Calculated properties

According to DFT (LDA), trigonal Sc$_{9}$Al$_{9}$S$_{2}$N$_{16}$ (P31m) (dopants far apart) (remark: doubtful: the moment doesn't fit the electron count, so bands are partly filled on this k-mesh) has a net spin moment of the cell of 1.25 μB and a largest spin moment on one atom of 0.085 μB.

At the DFT-PBEsol level, trigonal ZrSeTe (P3m1) shows a density of states within about 0.2 eV of the Fermi level of 0.266 states/eV per atom and a mean Fermi velocity of 4.293 10⁵ m/s.

At the DFT-PBE level, the (001) surface of TiGe2O6 (C2) (17.6 Å film) shows an ionization energy of 8.13 eV.

According to DFT-PBEsol, the (100) surface of GeSiO4 (P-421m) (8.7 Å film) has an electron affinity of 5.61 eV.

Measurements on NaSi2N3 (Cmc21) find a volume of 10.59 Å³/atom (293 K, diffraction). At the DFT-PBEsol level, orthorhombic NaSi$_{2}$N$_{3}$ (Cmc2$_{1}$) shows a volume of 10.6 Å³/atom.

At the DFT (LDA) level, CoPt3Ni2 (P4/mmm) shows a density of states within about 0.2 eV of the Fermi level of 1.428 states/eV per atom, a spin polarisation near the Fermi level of -43.69 % and a largest spin moment on one atom of 1.792 μB.

At the PBE0 level, monoclinic Al$_{2}$TaNbO$_{8}$ (Cm) (remark: doubtful: it includes the strain energy of another functional's geometry) shows an energy of mixing from AlTaO4 and AlNbO4 in the Cmc21 structure of 1.788 meV/atom.

According to WC, a free-standing 2D crystal of rhombohedral VFeBr$_{6}$ (R3) (1L nanosheet) (remark: not the ground state) has a density of states within about 0.2 eV of the Fermi level of 1.492 states/eV per atom, a spin polarisation near the Fermi level of 14.92 % and a largest spin moment on one atom of 3.659 μB.

At the rigid-ion Morse (force field) level, a (010)-oriented orthorhombic zinc orthosilicate surface (Pbam) (thickness t = 14.1 Å) shows a surface energy of 1.62 J/m2.

According to PBE+D3(BJ), Se2S (C2) has a density of 4.470 g/cm³, a mean distance to the nearest neighbour of 2.274 Å, a mean distance from Se to its 2 nearest neighbours of 2.355 Å and a mean distance from S to its 2 nearest neighbours of 2.274 Å.

At the DFT-PBEsol level, monoclinic HfTiCSi (Pm) shows a lattice constant a of 4.773 Å, a lattice constant b of 3.224 Å and a lattice constant c of 7.315 Å.

According to DFT-PBEsol, triclinic Na$_{2}$Ga$_{2}$SiGe$_{3}$O$_{12}$ (P1) has a mean electron mass of 0.35 m_e.

At the DFT-PBE level, a Pb atom occupying an In lattice site (Pb_In) in tetragonal indium gallium aluminum phosphide (InGaAl2P4) (P-42m) (1 of 4 replaced) shows a substitution energy of 1.75 eV.

According to BLYP, a free-standing 2D crystal of Ga$_{2}$TeSe has an ionization energy of 5.08 eV.

At the DFT-PBEsol level, a thin film exposing the (001) face of molybdenum (thickness of about 8 Å, with substitution of the outermost Mo by W) shows a mean distance to the nearest neighbour of 2.641 Å, a height between the outermost atoms of 5.989 Å and a distance from a replaced site to the nearest atom of the rest of the film of 2.619 Å.

According to GFN1-xTB (tight binding), the neutral Se vacancy (next to 3 W) in hexagonal NbWSe$_{4}$ (P$\bar{6}$m2) (24-atom simulation cell) has a density of states within about 0.4 eV of the Fermi level of 0.597 states/eV per atom.